crystal, symmetry, case, experiment, functional, remark, ionisation energy [eV]
ZnBa2O3, C2/c, "(001) slab, t_film = 12.4 Å", -, DFT (PBEsol), -, 4.16
Ga3P2As, Cmc21, "(110) surface, 11.4 Å film", -, DFT (PBEsol), -, 5.22
ilmenite sodium metaniobate, -, "(10-11) slab, t_film = 17.9 Å", -, WC, -, 6.33
chalcopyrite copper indium selenide, -, "(110) slab, t_film = 4.1 Å", "CuInSe2 (I-42d): ionisation energy 5.65 eV (single crystal, (011) face, photoelectron spectroscopy)", DFT (PBEsol), -, 5.32
BaSnPCl, -, sheet, -, DFT (PBE), doubtful, 4.88
MgZnTe2, Pmc21, "(110) surface, 7.8 Å film", -, HSE06@PBE, -, 6.04
3R-moly disulfide, -, "nanosheet, 1-layer", "MoS2 (2H monolayer, P63/mmc): ionisation energy 6.02 eV (monolayer, UPS)", DFT (LDA), -, 6.16
AlGa2Sb3, Imm2, "(100) slab, t_film = 6.6 Å", -, DFT (LDA), -, 4.80